DFT results

Q: What does PBEsol give for monoclinic HfO₂ in P2₁/c, #14 (under 2.5 GPa pressure) (remark: doubtful)?
A: The hole effective mass mh* harmonically averaged over directions is 3.050 mₑ.

Q: What does PBEsol give for SnGeSi2O8 in P1 (-1.2% biaxial strain in the (001) plane) (remark: doubtful)?
A: The hole effective mass mh* harmonically averaged over directions is 3.247 mₑ.

Q: What does PBE+D3(BJ) give for BiSbS2I2 in Pmn21 (remark: doubtful)?
A: The hole effective mass mh* harmonically averaged over directions is 0.557 mₑ.

Q: What does rev-vdW-DF2 give for Sc₂Ge₂Te₅ in P3̄m1, #164 (+1% [112̄0] uniaxial strain)?
A: The hole effective mass mh* harmonically averaged over directions is 0.774 mₑ, the strain energy per atom is 0.550 meV atom⁻¹ and the axial stress under uniaxial loading (tensile positive) is 0.649 GPa.

Q: What does PBE give for GeHf5N8 in I-4?
A: The hole effective mass mh* harmonically averaged over directions is 1.631 mₑ.

Task: estimate the PBEsol result for ZrSnGe₄Si₂O₁₆ in Cm, #8 (-2.4% [001] uniaxial strain).
Answer: hole effective mass mh* harmonically averaged over directions 1.481 mₑ, strain energy per atom 5.349 meV atom⁻¹ and axial stress under uniaxial loading (tensile positive) -6.956 GPa

Task: estimate the PBE result for La₂YAl₃O₉ in P3̄m1, #164 (-0.8% [112̄0] uniaxial strain) (remark: doubtful).
Answer: hole effective mass mh* harmonically averaged over directions 0.883 mₑ

Task: estimate the PBE result for wurtzite CdTe in P63mc (+3% biaxial strain in the (0001) plane).
Answer: hole effective mass mh* harmonically averaged over directions 0.129 mₑ, strain energy per atom 11.93 meV atom⁻¹ and direction-averaged in-plane stress σip (positive for tension) 1.811 GPa
Measurements on unstrained CdTe (F-43m) find a hole mass of 0.72 mₑ (of the heavy hole).

Task: estimate the PBE+D3(BJ) result for ordered In₁.₅Ga₀.₅O₃ in R3, #146 (remark: doubtful).
Answer: hole effective mass mh* harmonically averaged over directions 1.720 mₑ

Task: estimate the r2SCAN+D4 result for BiSbSe₃ in R3m, #160.
Answer: hole effective mass mh* harmonically averaged over directions 0.289 mₑ, arithmetic mean of the Voigt and Reuss shear moduli 20.07 GPa, VRH Young's modulus 49.87 GPa, stiffness matrix element C11 86.18 GPa and stiffness matrix element C12 24.85 GPa

Q: What does r2SCAN give for Al₃As₂Sb in P3m1, #156?
A: The hole effective mass mh* harmonically averaged over directions is 0.256 mₑ, the arithmetic mean of the Voigt and Reuss shear moduli is 39.77 GPa, the VRH Young's modulus is 99.75 GPa, the stiffness matrix element C11 is 126.9 GPa and the stiffness matrix element C12 is 40.30 GPa.

Q: What does PBE give for CdTiNSb in P3m1, #156?
A: The hole effective mass mh* harmonically averaged over directions is 0.963 mₑ.